DFT results

WCo8 (I4/mmm) by r2SCAN => E_f 0.12 eV per atom
palladium monotelluride (PdTe) (P63mc, hexagonal) by PET-OMAD-S (machine-learned potential) (remark: doubtful: it relaxed to a cell whose proportions differ from the given one's by over 8%) => V/N 26.6 Å³ per atom; vs experiment: PdTe (P63/mmc): volume = 21.17 Å³/atom (diffraction)
Mo15Ru (Pm-3m), on the lattice of Ta15Ru by PBEsol+DMFT => long-time d-shell moment in the paramagnet (maximum over sites) 0.271 Bohr magnetons, maximum equal-time d-shell moment 1.796 Bohr magnetons, mass enhancement factor 1.164
CdLi9Mg2O3 (P-3m1, trigonal), on the lattice of Li9Mg2CoO3 by HSE06 => calculated band gap Eg 0.00 eV
Gd2S3-type yttrium(III) oxide (Pnma, orthorhombic), -0.8% biaxial strain in the (001) plane by PET-MAD-S 1.6 (machine-learned potential) => strain-induced change in total energy 1.545 meV/atom, average in-plane stress (tensile positive) -2.444 GPa
SnAsO4F (C2/m) by SevenNet-0 (machine-learned potential) (remark: without LO-TO splitting) => highest-frequency Γ mode without LO–TO splitting 903 1/cm
Mo6Ru7 (R-3m, rhombohedral) by PET-OMat-S (machine-learned potential) => E_f 0.14 eV per atom
SbSc4Te4 (C2/m, monoclinic) by HISS => calculated band gap Eg 0.00 eV